DFT results

C1 N1 Ti2 in P63/mmc was studied in DFT (r2SCAN), where its volume equals 10.0 Å³ per atom. C1 Ca1 F2 O3 Ra1 in P63/mmc was studied in DFT (r2SCAN), where its volume equals 14.1 Å³ per atom. Br2 H1 in P-1 was studied in HSE06+D3, where its volume equals 25.7 Å³ per atom. Cr2 F5 in P-1 was studied in DFT (r2SCAN), where its volume equals 13.9 Å³ per atom. As measured, Cr2 F5 (C2/c) has a volume of 12.87 Å³/atom (diffraction). Bi2 O9 S2 in C2 was studied in DFT (PBE), where its volume equals 16.2 Å³ per atom. In the lab, Bi2 O9 S2 (P-1) shows a volume of 13.49 Å³/atom (diffraction). Ga1 In1 S3 in R3m was studied in DFT (r2SCAN), where its volume equals 22.7 Å³ per atom. Within DFT (r2SCAN), MgHgSiS4 in I-4 is found to have a volume of 22.8 Å³ per atom. Within DFT (PBE), As2 Rb2 Si1 in Ibam is found to have a volume of 33.5 Å³ per atom.